Computed values

When Cd₄S₂SeTe (R3m) is calculated with PBEsol, the cell parameter a is 4.280 Å, the unit-cell edge length c is 42.12 Å, the D_calc is 5.370 g cm⁻³, the average nearest-neighbor distance is 2.576 Å, the shortest Cd–neighbor distance in the first coordination shell is 2.511 Å and the first-shell Cd bond distance (max.) is 2.806 Å.

When TaCrS₄ (Cmmm) (-1.5% uniaxial strain along [010]) is calculated with PBEsol, the cell volume per atom is 18.2 Å³/atom.

When MoTaTi (Imma) (+3.6% shear strain between [100] and [001]) is calculated with PET-OMat-S (machine-learned potential), the strain energy is 3.822 meV atom⁻¹ and the shear stress component is 2.042 GPa.

We ran SevenNet-l3i5 (machine-learned potential) on Li2BiSbO4 (Pmma) (remark: without LO-TO splitting) and found that its highest phonon wavenumber at q = 0 (without LO–TO splitting) is 512 cm-1.

We ran PET-OMat-S (machine-learned potential) on Al₈Fe₄Y (I4/mmm) (-1.6% biaxial strain in the (001) plane) and found that its cell volume per atom is 14.2 Å³/atom.

When AlSb is calculated with PBE+D3(BJ), the hole effective mass (harmonic mean over directions) is 0.181 m_e. As measured, it has a hole mass of 0.4 m_e (zincblende, 300 K).

We ran GW (G0W0@PBE) on rhombohedral NbKO₃ (-2.4% uniaxial strain along [11-20], other dimensions held) and found that its calculated E_g is 3.51 eV.

We ran PET-OMAD-S (machine-learned potential) on GeSi₂N₄ (Pm) (+1% uniaxial strain along [100]) and found that its strain energy is 0.929 meV atom⁻¹ and its uniaxial stress (+ tensile, − compressive) is 2.641 GPa.

We ran PBEsol on SnTi₃ (Cmcm) (+2% uniaxial strain along [010]) and found that its calculated E_g is 0.00 eV.

We ran AM05 on B₂NAs (Pm) and found that its calculated E_g is 0.00 eV.

We ran MACE-MPA-0 (machine-learned potential) on W3MoSe6Te2 (P3m1) (remark: doubtful: it includes the strain energy of another functional's geometry) and found that its heat of formation is -0.43 eV atom⁻¹.

When VTi₂ZrSi₄ (Pmmm) (at 6 GPa) is calculated with LDA, the calculated E_g is 0.00 eV.

We ran PBEsol on Sn₂GeSiO₈ (Cmmm) (+1.2% uniaxial strain along [001]) and found that its first-shell Ge bond distance (max.) is 1.977 Å and its average strain perpendicular to the loading direction is -0.401 %.

When zinc-blende SiC (-1% biaxial strain in the (111) plane) is calculated with GFN1-xTB (tight binding), the lowest zone-center optical phonon frequency (negative if imaginary) is 695.7 cm-1.

When W₂TeO₉ (Cmmm) (at 10 GPa) is calculated with HSE06@PBE, the calculated min. direct gap is 3.128 eV.

When Li2BaMgAsPO8 (P3) is calculated with PBEsol, the heat of formation is -2.43 eV atom⁻¹.

When tetragonal WB is calculated with rev-vdW-DF2, the density of states within about 0.2 eV of the Fermi energy is 0.306 states/eV per atom.

When SnRbCsI₆ (F4̄3m) (+0.75% biaxial strain in the (111) plane) is calculated with PBEsol, the cell volume per atom is 42.7 Å³/atom.

We ran LAK on La4Y2O9 (C2/m) (+3% biaxial strain in the (001) plane) and found that its CBM effective mass is 1.52 m_e.

We ran PET-OMat-S (machine-learned potential) on Zn₄Ni (Im3̄m) (remark: without LO-TO splitting) and found that its highest phonon wavenumber at q = 0 (without LO–TO splitting) is 291 cm-1.

We ran PBE+D3(BJ) on ZrBr (R3̄m) and found that its average electron speed at the Fermi level is 1.935 10⁵ m/s.

We ran PBEsol on GaPO₄ (I4̄) (+1.2% uniaxial strain along [110]) and found that its calculated E_g is 4.80 eV. In the lab, unstrained GaPO4 (P3121) shows a band gap of 7.1 eV.

We ran HSE06 on GeSiO₄ (F4̄3m) and found that its calculated E_g is 6.05 eV.

We ran vdW-DF-C09 on tetragonal WO₃ (P4/ncc) (at 8 GPa) and found that its calculated E_g is 1.24 eV. As measured, WO3 (γ, monoclinic I) at ambient pressure has a band gap of 2.6 eV (298 K).